ZrHf3C4 (Cmmm, orthorhombic) (in the ZrTa3C4 lattice) was studied in BLYP, where its density of states N(E) averaged over approximately E_F ± 0.2 eV equals 0.135 states/eV per atom.
L12 Fe3Ga (biaxially strained by +2% in the (001) plane, cell otherwise fixed) was studied in LAK, where its density of states N(E) averaged over approximately E_F ± 0.2 eV equals 0.695 states/eV per atom, its Fermi-surface average of v_F equals 3.511 10⁵ m/s, its electron spin polarization in an energy window around E_F equals -54.47 %, its largest single-site spin moment (m_max) equals 2.912 Bohr magnetons, its elastic strain energy equals 6.762 meV per atom and its mean in-plane stress σ_∥ (positive = tensile) equals 3.822 GPa. Measurements on unstrained Fe3Ga (Fm-3m) find an ordered moment of 2.5 μB (for Fe).
Fe2Co (P-3m1) (+1.5% biaxial strain in the (0001) plane) was studied in DFT-HSE06, where its density of states N(E) averaged over approximately E_F ± 0.2 eV equals 0.319 states/eV per atom, its electron spin polarization in an energy window around E_F equals -38.28 %, its largest single-site spin moment (m_max) equals 3.153 Bohr magnetons, its elastic strain energy equals 6.008 meV per atom and its mean in-plane stress σ_∥ (positive = tensile) equals 5.301 GPa.
Within vdW-DF3-opt2, TiPd2Cu (I4/mmm) is found to have a density of states N(E) averaged over approximately E_F ± 0.2 eV of 0.485 states/eV per atom and a Fermi-surface average of v_F of 4.056 10⁵ m/s.
TaMoRu3Ir3 (P-6m2, hexagonal) was studied in OFR2, where its density of states N(E) averaged over approximately E_F ± 0.2 eV equals 0.758 states/eV per atom.
Rh2ZnAl (Fm-3m) (+2% uniaxial strain along [001]) was studied in DFT (LDA), where its density of states N(E) averaged over approximately E_F ± 0.2 eV equals 0.276 states/eV per atom, its Fermi-surface average of v_F equals 7.734 10⁵ m/s, its elastic strain energy equals 3.409 meV per atom and its uniaxial stress σ (positive in tension) equals 4.289 GPa.
Within DFT-r2SCAN, MgScZr (I4mm) is found to have a density of states N(E) averaged over approximately E_F ± 0.2 eV of 0.783 states/eV per atom, a Fermi-surface average of v_F of 2.668 10⁵ m/s, a direction-averaged Drude plasma frequency of 2.761 eV, a bare in-plane plasma frequency ω_p,ab of 3.092 eV, a c-axis Drude plasma frequency of 1.936 eV and a ⟨ρλ⟩ (orientational average) of 21.84 10⁻¹⁶ Ω m².
Within DFT (LDA), In2GaAs2Sb (P3m1, trigonal) ([0001] axis strained uniaxially by -0.8%) is found to have a density of states N(E) averaged over approximately E_F ± 0.2 eV of 0.066 states/eV per atom.
Within r2SCAN-L, CrB-type NiB is found to have a density of states N(E) averaged over approximately E_F ± 0.2 eV of 0.292 states/eV per atom and a Fermi-surface average of v_F of 4.643 10⁵ m/s.
Within DFT-r2SCAN, BaPdZn2 (R-3m, rhombohedral) ((0001)-plane biaxial strain: +2.4%) is found to have a density of states N(E) averaged over approximately E_F ± 0.2 eV of 0.528 states/eV per atom, a Fermi-surface average of v_F of 5.444 10⁵ m/s, an elastic strain energy of 12.29 meV per atom and a mean in-plane stress σ_∥ (positive = tensile) of 3.290 GPa.
Hf2Zr2O (P-3m1, trigonal) was studied in TPSS, where its density of states N(E) averaged over approximately E_F ± 0.2 eV equals 0.817 states/eV per atom.
Within DFT-r2SCAN, HfNbMo2C4 (Pmm2) is found to have a density of states N(E) averaged over approximately E_F ± 0.2 eV of 0.433 states/eV per atom.